Calculated properties

DFT (LDA) predicts that ordered AlAs0.75Sb0.25 in No. 160 (+2% uniaxial strain along [0001]) has a calculated band gap of 0.55 eV.

DFT (r2SCAN) gives Ni6Sc2B in No. 225 a formation energy of -0.49 eV/atom.

DFT (PBEsol) gives MnAg2SeO6 in No. 146 (on the lattice of Ag2MnTeO6) a reflectance at 589 nm of 33.88 %, a refractive index at 589 nm of 2.985, an extinction coefficient at 589 nm of 1.476, a refractive index at 193 nm of 1.933 and an extinction coefficient at 193 nm of 0.992.

HSE12 gives MnCoZn4 in Immm a magnetic moment of 1.01 μB/atom.

DFT (PBEsol) predicts that Ag7Ir in No. 225 (at 9 GPa) has a density of states within about 0.2 eV of the Fermi level of 0.412 states/eV per atom.

rev-vdW-DF2 gives chromium pentafluoride in No. 12 (on the lattice of MoF5) a magnetic moment of 0.17 μB/atom.

r²SCAN+rVV10 predicts that Ir2ScHf in No. 123 has a calculated band gap of 0.00 eV.

DFT (PBEsol) gives Au7PtZr in No. 44 an elastic Debye temperature of 146.7 K.

v2-sregTM predicts that Mn2AuSnS4 in I-42m has a magnetic moment of 0.00 μB/atom.

DFT (r2SCAN) gives InSc2YN4 in No. 8 a volume of 12.6 Å³/atom.

SevenNet-l3i5 (machine-learned potential) predicts that Hf3SnO8 in P-4m2 has a volume of 11.5 Å³/atom.

DFT (r2SCAN) predicts that In2AuAg3Ba3 in No. 8 (-0.5% biaxial strain in the (100) plane) has a lattice constant a of 12.26 Å, a lattice constant b of 4.958 Å, a lattice constant c of 9.539 Å, a density of 7.118 g/cm³, a mean distance to the nearest neighbour of 3.033 Å and a shortest distance from Ag to its first shell of neighbours of 2.819 Å.

DFT (LDA) gives C8H8BrNSe2 in P21 (at 2 GPa) (remark: doubtful) a hole mass (harmonic mean over directions) of 2.306 m_e.

r²SCAN+rVV10 predicts that Ca3SeO6 in No. 148 has a volume of 12.1 Å³/atom.

hybrid DFT (HSE06) gives α-VSr2O4 (-1.5% biaxial strain in the (001) plane) a calculated band gap of 0.00 eV. Experiment gives VSr2O4 (I4/mmm) a band gap of 0.2 eV (film, optical conductivity).

DFT (PBEsol) predicts that ordered In0.4Al0.6As0.2P0.8 in No. 160 has a transverse speed of sound in a polycrystal of 3.191 km/s and an elastic Debye temperature of 373.5 K.

SevenNet-l3i5 (machine-learned potential) predicts that ErSH in No. 187 has a bulk modulus of 91 GPa.

DFT (PBEsol) predicts that bismuth-IV in No. 64 (-2% uniaxial strain along [010]) has a volume of 30.7 Å³/atom. In the lab, unstrained Bi (R-3m) shows a volume of 35.39 Å³/atom (diffraction).

HSE12s predicts that Ta5C3P2 in R-3m has a calculated band gap of 0.00 eV.

DFT (r2SCAN) gives NbZrCN in No. 51 (+1% biaxial strain in the (001) plane) a volume of 11.8 Å³/atom.

SevenNet-l3i5 (machine-learned potential) predicts that GdCuO2 in P63/mmc has a shear modulus (Hill average) of 29.51 GPa, a Young's modulus (Hill average) of 81.31 GPa, an elastic constant C11 of 152.0 GPa, an elastic constant C12 of 62.70 GPa, an elastic constant C13 of 87.43 GPa and an elastic constant C33 of 269.5 GPa.

DFT (PBEsol) gives PbAg8 in No. 139 (remark: doubtful: the k-mesh, or the interpolation on it, may be too coarse) a density of states within about 0.2 eV of the Fermi level of 0.232 states/eV per atom.

N12 gives PdSrF6 in No. 166 a calculated smallest direct gap of 2.102 eV.

AM05 predicts that InTi7N2 in No. 225 has a calculated band gap of 0.00 eV.